First-principles data

- tetragonal OsPt$_2$Ni (P4/mmm): DFT (PBEsol) ΔH$_f$ 0.2 eV/atom
- GeSi3O8 (C2), -0.8% biaxial strain in the (001) plane: DFT-LDA calculated direct gap E$_g$,dir 4.849 eV
- 1T-PtSe2 (P-3m1), -1.2% uniaxial strain along [1-100]: PBE+D3(BJ) mean atomic volume 20 Å^3/atom; vs experiment: unstrained PtSe2 (P-3m1): volume = 20.18 Å³/atom (diffraction)
- rhombohedral GaIn$_2$AlO$_6$ (R3): DFT (PBEsol) direction-averaged hole mass m$_h$ (harmonic mean) 1.891 mₑ, VRH shear modulus G 82.49 GPa, Hill-averaged Young's modulus 216.7 GPa, C11 337.6 GPa, C12 157.4 GPa
- tetragonal Li$_3$SeS$_2$ (P4/mmm), at 10 gigapascals: DFT (PBEsol) mean atomic volume 13 Å^3/atom
- tetragonal MgNb$_2$O$_6$ (magnesium niobate) (P$\bar{4}$2$_1$m): SevenNet-0 (machine-learned potential) mean atomic volume 12 Å^3/atom; vs experiment: MgNb2O6 (Pbcn): volume = 11.31 Å³/atom (diffraction)
- trigonal Ga$_5$AlN$_5$P (P3m1), at 8 gigapascals: DFT (PBEsol) a 3.208 Å, cell length c 15.99 Å, ρ 5.553 g/cm³, average nearest-neighbor distance ⟨d$_{NN}$⟩ 1.944 Å, shortest center-to-vertex distance in the P coordination polyhedron 2.188 Å, largest P–ligand distance in the first coordination shell 2.308 Å
- monoclinic WSeTe (Cm), ε$_{biax}$ = -1.6% in the (001) plane: rVV10 mean atomic volume 23 Å^3/atom